ZrSnO4 (space group Cmmm) / PBEsol / computed VBM–CBM gap 2.15 eV
chalcopyrite CuInS2 (space group I-42d, tetragonal) / PBE / ΔE_f -0.49 eV atom⁻¹ [measured: formation enthalpy = -222 kJ/mol (give or take 0.034, from 902 to 1,110 K, by Knudsen-cell mass spectrometry)]
CuPt-ordered In0.5Ga0.5Sb, Sn-for-In substitution, on 1 of 7 sublattice sites / PET-MAD-S 1.6 (machine-learned potential) / substitution energy E_sub 0.50 eV
YAlO3 (space group R32, rhombohedral) / LDA / computed max. energy gap near E_F 4.063 eV / computed energy separation between the highest filled and lowest empty states 4.063 eV
Ca2N (space group R-3m, rhombohedral), (11-20) surface plane, 3.6 Å thick layer / r2SCAN / γ_surf 0.70 J/m^2
Al2Se3 (space group Cc, monoclinic), neutral Al vacancy (site 2 of 2), selenium-rich, 30 atoms/cell / PET-OMat-S (machine-learned potential) / E_form 1.61 eV
MnFe5 (space group P-3m1), Cr substituting for Fe (next to 6 Fe and 2 Mn), 6.67% Cr / PBEsol (remark: doubtful) / a 3.964 Å / length of lattice vector c 4.832 Å / avg. dopant–NN distance (8 neighbors) 2.426 Å / volume change per atom 0.486 %
PtCu5 (space group C2/m, monoclinic), (100) surface plane, 15.7 Å thick layer / PBEsol / γ_surf 1.86 J/m^2
B2NP (space group P3m1, trigonal), (11-20) surface plane, 8.6 Å thick layer / r2SCAN / electron affinity (EA) 3.75 eV
orthorhombic NiSi (space group Pnma, orthorhombic), (100) surface plane, 7.7 Å thick layer / PBE+D2 / electronic DOS in a window of about ±0.2 eV centered on the Fermi energy 0.579 states/eV per atom
InAl2As3 (space group P3m1, trigonal), neutral Al vacancy (site 2 of 2), vs. pure elements, 24 atoms/cell / LDA (remark: doubtful) / E_form 3.09 eV
CaMgSnPBr3 (space group Pmmm, orthorhombic) / PBEsol / volume 27.0 A^3/atom